ordered ZrRhAs₀.₂₅P₀.₇₅ (#215) by r²SCAN → ε∞ (isotropic average) 14.89, orientationally averaged refractive index in the long-wavelength limit 3.859, optical anisotropy Δn (ne − no) 0.000
Ba4Au (Pm-3m) by HSE06 → electronic DOS in a window of about ±0.2 eV centered on the Fermi energy 0.670 states/eV per atom, Hill shear modulus 7.95 GPa, VRH-averaged elastic modulus E 20.02 GPa, elastic stiffness c11 25.21 GPa, elastic stiffness c12 8.21 GPa, elastic stiffness c44 7.60 GPa
ordered Mg₀.₇₅Hg₀.₂₅Te (#215), under uniaxial strain of +3% in the [001] direction by PBEsol → volume per atom 33.8 A^3/atom
KInO₂ (#33) by PBEsol → volume per atom 17.6 A^3/atom
TiRu₂ (#227) by SevenNet-0 (machine-learned potential) → volume per atom 15.3 A^3/atom
ZrTaSnSe6 (P3m1) by optB88-vdW → electronic DOS in a window of about ±0.2 eV centered on the Fermi energy 0.322 states/eV per atom
Pd₃In₂S₂ (#166) by PBEsol (remark: without LO-TO splitting) → top zone-centre optical mode 351 1/cm
V₂RhSi₂ (#127) by PBEsol → E_form -0.61 eV atom⁻¹
PbSnS₂ (#166) by PBEsol → E_form -0.51 eV atom⁻¹
V₂Ru₃Zn (#123) by r²SCAN+rVV10 → volume per atom 13.2 A^3/atom
ordered LaRuGe₀.₅Si₀.₅ (#99) by MS-PBEl → electronic DOS in a window of about ±0.2 eV centered on the Fermi energy 0.752 states/eV per atom
CaLu2S3 (P-3m1) by HSE06 → electronic DOS in a window of about ±0.2 eV centered on the Fermi energy 0.240 states/eV per atom
NaSr₂LaSe₄ (#10), fixed NaSr₂LaS₄ cell by HSE06 → calculated band-gap energy 2.05 eV
HfTi₂WN₄ (#25) by SevenNet-0 (machine-learned potential) → E_form -1.35 eV atom⁻¹
Zr2Si (I4/mcm), +1.6% biaxial strain in the (001) plane by PBEsol → softest optical mode frequency at q = 0 (negative if unstable) 143.3 1/cm
RbAgHfF6 (P312) by HSE06 → volume per atom 20.8 A^3/atom
W₂Co₃Cu (#166) by r²SCAN (remark: doubtful: the cells may be in different spin or electronic states, so their differences needn't come from the stated change) → volume per atom 12.4 A^3/atom
SrPt₃Ga₄ (#123) by PBEsol → softest optical mode frequency at q = 0 (negative if unstable) 57.30 1/cm, ab-plane electron-phonon resistivity at 300 K 16.00 micro-ohm cm, c-axis resistivity due to electron-phonon scattering at 300 K 31.09 micro-ohm cm, dimensionless electron–phonon coupling λel-ph 0.544, mean free path le of conduction electrons at 300 K 6.513 nm
As4Se5 (P21/m), at 6 GPa by MACE-MPA-0+D3(BJ) (machine-learned potential) (remark: without LO-TO splitting) → top zone-centre optical mode 246 1/cm
zinc-blende magnesium selenide, (001) plane strained biaxially by +1.6% by DD-r²SCANH → calculated band-gap energy 4.35 eV [experimental value: unstrained MgSe (zincblende, F-43m): band gap = 4.0 eV]
Pb₆HgS₆Se (#160) by HSE06 → E_form -0.37 eV atom⁻¹
Ni₃In₂Ge (#191), (112̄0) plane strained biaxially by -0.8% by PBEsol → length of lattice vector a 4.945 angstrom, c lattice constant 4.412 angstrom, density 8.436 g/cm3, average distance from each atom to its closest neighbor 2.525 angstrom, minimum first-shell coordination distance d_min of In 2.630 angstrom, distance from In to its farthest first-shell neighbor 2.868 angstrom
Zr2CrAu (Fm-3m) by HSE12s (remark: doubtful: a missing or small moment may come from starting with too little spin, or none) → electronic DOS in a window of about ±0.2 eV centered on the Fermi energy 1.012 states/eV per atom, avg. Fermi velocity vF 2.909 10⁵ m/s, Hill shear modulus 45.13 GPa, VRH-averaged elastic modulus E 122.6 GPa, elastic stiffness c11 211.8 GPa, elastic stiffness c12 110.0 GPa
Li₂CdSnSe₂Te₂ (#5), fixed Li₂CdGeSe₂Te₂ cell by AM05 → calculated direct gap Eg,dir 1.090 eV
V2Ir3 (I4/mmm) by HISS → softest optical mode frequency at q = 0 (negative if unstable) 75.14 1/cm
FeNi5 (P2/m) by PBEsol+SOC → electronic DOS in a window of about ±0.4 eV centered on the Fermi energy 1.061 states/eV per atom, maximum spin magnetic moment on a single atom 2.808 Bohr magnetons, highest atom-resolved orbital moment mL in absolute value 0.051 Bohr magnetons
AlP (P42/mnm) by PBEsol → bulk modulus K 79 GPa [experimental value: AlP (F-43m): bulk modulus = 95 GPa]
ErHBr2 (P63/mmc) by r²SCAN+D3(BJ) → electronic DOS in a window of about ±0.2 eV centered on the Fermi energy 1.365 states/eV per atom, spin polarisation in the vicinity of the Fermi level -97.71 %, maximum spin magnetic moment on a single atom 2.902 Bohr magnetons
MgSc₃Ru₂ (#123) by WC → E_form -0.48 eV atom⁻¹
ordered In₁.₅Al₀.₅P (#72) by r²SCAN (remark: without LO-TO splitting) → top zone-centre optical mode 422 1/cm
NiAg₃ (#123) by EAM (force field) → bulk modulus K 111 GPa
ZrPdSi (#62) by r²SCAN → density 7.606 g/cm3, average distance from each atom to its closest neighbor 2.578 angstrom, length of lattice vector a 6.638 angstrom, b lattice parameter 3.900 angstrom, c lattice constant 7.615 angstrom, average distance from the Pd site to its 4 nearest neighbors 2.519 angstrom [experimental value: a = 6.59, b = 3.89, c = 7.57 Å (quoted from experiment, on the paper's own axes)]